First-principles data

According to DFT-PBE, NbWO4 in Cmmm, orthorhombic (under 4 GPa pressure) has a density of states within about 0.2 eV of the Fermi level of 0.484 states/eV per atom.
At the DFT-PBEsol level, W2Mn3Si in P6_3/mmc, hexagonal (spin-paired calculation) shows a lattice constant a of 4.711 Å, a lattice constant c of 7.636 Å, a density of 12.69 g/cm³ and a mean distance to the nearest neighbour of 2.450 Å.
According to DFT (LDA), Na2LiTlF6 in Fm-3m has a calculated smallest direct gap of 3.295 eV.
According to DFT (LDA), ZnReN2 in P6_3/mmc, hexagonal (remark: doubtful: it includes the strain energy of another functional's geometry) has a formation energy of -0.1 eV per atom.
According to DFT-PBE, In4Ga2PNAs4 in C222, orthorhombic has a volume of 24 Å³ per atom.
At the DFT (LDA) level, Ir5Co3Al8 in Amm2, orthorhombic shows a volume of 12 Å³ per atom.
According to PW91, Li3P in Fm-3m, cubic has a Poisson's ratio (Hill average) of 0.176, a longitudinal speed of sound in a polycrystal of 7.638 km/s, a transverse speed of sound in a polycrystal of 4.788 km/s and an elastic Debye temperature of 659.7 K.
According to MACE-MPA-0+D3(BJ) (machine-learned potential), MgBiSbSe4 in C2/m, monoclinic (remark: without LO-TO splitting) has a highest zone-center phonon of 271 cm⁻¹.
At the DFT-PBE level, Pb6Se5Te in P3m1, trigonal (remark: without LO-TO splitting) shows a highest zone-center phonon of 142 cm⁻¹.
At the DFT-PBEsol level, wurtzite GaSb in P6_3mc, hexagonal shows a bulk modulus of 46 GPa. In experiments on GaSb (F-43m), the bulk modulus is 56.4 GPa.
According to AM05, Cr3C2N in P-62m, hexagonal (+1.6% (0001) biaxial strain, out-of-plane dimension fixed) (remark: doubtful) has a density of states within about 0.2 eV of the Fermi level of 0.400 states/eV per atom, an energy relative to the unstrained cell of 10.57 meV/atom and a mean in-plane stress, positive in tension of 13.11 GPa.
At the PBE+D3(BJ) level, WSSe in P-6m2, hexagonal shows a calculated smallest direct gap of 0.991 eV. In experiments on WSSe (alloy, P63/mmc), the optical gap is 1.77 eV (1 layer, micro-photoluminescence peak).